Computed values

Cu2GeO3 (Cmc21)
functional: r²SCAN
volume: 12.6 Å³/atom

Cd1 La2 O4 (Fd$\bar{3}$m, no. 227), (100) face
functional: r²SCAN
remark: may be polar
surface energy: 0.89 J/m2

O9 Sb2 Sr1 Ta2 (I4/mmm, no. 139), (105) face, alternative termination
functional: r²SCAN
remark: perhaps lowered by a distortion
surface energy: 1.03 J/m2

SrFeIrO6 (P312)
functional: r²SCAN
energy of formation: -1.58 eV/atom

D019 Mg$_{0.25}$Cd$_{0.75}$
functional: MS2
volume: 20.5 Å³/atom
measured: volume 21.22 Å³/atom (diffraction)

Gd1 Ge2 Mn1 O7 (Cmme, no. 67)
functional: Boltzmann equation in r2SCAN+U
share of the lattice thermal conductivity that is tunnelling between modes at 300 K by the Boltzmann equation in r2SCAN+U: 4.97 %
mean width of the phonons, as a share of their frequency, at 300 K by the Boltzmann equation in r2SCAN+U: 1.30 %

Hf3 Sc1 (P6$_3$/mmc, no. 194), (21$\bar{3}$1) face
functional: r²SCAN
surface energy: 2.00 J/m2

Ba6Mg11F34 (P-1)
functional: r²SCAN
lattice thermal conductivity in its best direction at 300 K by the Boltzmann equation in r2SCAN: 1.94 W/(m K)
rise in the lattice thermal conductivity in r2SCAN at 300 K with one isotope of each element: 0.12 %

Cr5 Se8 (C2/m, no. 12), (10$\bar{1}$) face
functional: r²SCAN
work function: 5.68 eV

AgMg2InS4 (Cm)
functional: Boltzmann equation in the hybrid HSE06
share of the lattice thermal conductivity that is tunnelling between modes in HSE06 at 300 K: 5.56 %
ratio of the best direction's lattice thermal conductivity to the worst's at 300 K by the Boltzmann equation in HSE06: 2.05
lattice thermal conductivity in its worst direction at 300 K by the Boltzmann equation in HSE06: 1.60 W/(m K)
mean width of the phonons, as a share of their frequency, in HSE06 at 300 K: 2.7 %
mean lattice thermal conductivity at 300 K by the Boltzmann equation in HSE06: 2.38 W/(m K)

B2 Cu2 S3 Se1 (C2, no. 5), gap: HSE06, wavelength: 589, thickness: 500
functional: an independent-particle absorption spectrum (r2SCAN+rVV10, shifted to HSE06's gap)
theoretical height of the onset of absorption above the band gap: 0.67 eV
refractive index at 589 nm: 2.90
birefringence at 589 nm: 0.088

La3MoO6 (R-3)
functional: Boltzmann equation in the hybrid HSE06
share of the lattice thermal conductivity that is tunnelling between modes at 300 K by the Boltzmann equation in HSE06: 5.65 %
mean width of the phonons, as a share of their frequency, in HSE06 at 300 K: 2.1 %

Y3As2Te (P-3m1)
functional: r²SCAN
phonon-limited resistivity at 300 K: 19.9 μΩ cm

Cl1 Ge1 (R$\bar{3}$m, no. 166), (0001) face
functional: r2SCAN+D4
surface energy: 0.07 J/m2

Mg2CdZn2Te5 (I-4m2)
functional: r²SCAN
shear modulus: 17 GPa
Young's modulus: 45 GPa

In6Se7 (P21/m), temperature: 300
functional: Boltzmann equation in PET-MAD, on a structure that the potential relaxed and DFT didn't
mean lattice thermal conductivity at 300 K by the Boltzmann equation in a learned potential: 0.60 W/(m K)
lattice thermal conductivity in its best direction at 300 K by the Boltzmann equation in a learned potential: 0.91 W/(m K)
lattice thermal conductivity in its worst direction at 300 K by the Boltzmann equation in a learned potential: 0.40 W/(m K)
ratio of the best direction's lattice thermal conductivity to the worst's at 300 K by the Boltzmann equation in a learned potential: 2.30
mean lattice thermal conductivity with one isotope of each element at 300 K by the Boltzmann equation in a learned potential: 0.60 W/(m K)
mean width of the phonons, as a share of their frequency, at 300 K by the Boltzmann equation in a learned potential: 5.96 %